DFT results

r2SCAN+D4 gives TiS5 [Cmcm] an exfoliation energy of 15.7 meV/Å² and an exfoliation energy without the dispersion term of 4.38 meV/Å².

DFT (r2SCAN) gives cesium cadmium indium telluride (CsCdInTe₃) [Cmcm] a volume of 38 Å³ per atom. Experiment gives CsCdInTe3 (C2/c) a volume of 39.58 Å³/atom (293 K, diffraction).

DFT (r2SCAN) gives LaIrCu [Imma] a bulk modulus of 130 GPa.

DFT (r2SCAN) predicts that Gd2W2O9 [P21/c] (remark: the magnetic order is undecided) has a net magnetic moment of 0.0 μB per atom.